Hg2Zn2O2(SO4)2·H2O (Pbcm): calculated and measured properties

Volume: calculated: r2SCAN 11.78 Å³/atom | experiment: 11.77 Å³/atom (diffraction)